Calculated properties

Calculations on InGaP2 in P3m1 (P3m1 order with 12% unlike pairs) with PET-MAD-S 1.6 (machine-learned potential) yield a volume of 23.0 Å³ per atom.
With rev-vdW-DF2, we obtain for Cr1 Se2 in P-3m1, No. 164 a volume of 19.8 Å³ per atom.
Calculations on Au1 Hf2 in I4/mmm, No. 139 (-0.75% uniaxial strain along [100]) with PET-OMat-S (machine-learned potential) yield a volume of 20.5 Å³ per atom. As measured, unstrained Au1 Hf2 (I4/mmm) has a volume of 20.19 Å³/atom (diffraction).
With DFT-PBE, we obtain for Al2 In2 N5 Y1 in Cm, No. 8 (-2% uniaxial strain along [010]) a volume of 13.9 Å³ per atom.
Calculations on Bi2 Sb2 Se1 Te5 in R3m, No. 160 with MACE-MPA-0+D3(BJ) (machine-learned potential) yield a volume of 31.8 Å³ per atom.
Calculations on Ag2 Ba1 S4 Sn1 in I222, No. 23 with SevenNet-l3i5 (machine-learned potential) yield a volume of 26.2 Å³ per atom. As measured, Ag2 Ba1 S4 Sn1 (I222) has a volume of 24.78 Å³/atom (diffraction).
Calculations on Au1 Ba2 Sb1 Te4 in Pmmm, No. 47 with PET-OMAD-S (machine-learned potential) yield a volume of 35.1 Å³ per atom.
With PW91, we obtain for C40 TaGe2 (+1.5% biaxial strain in the (0001) plane) a volume of 17.0 Å³ per atom. Experiment gives unstrained TaGe2 (P6222) a volume of 15.79 Å³/atom (diffraction).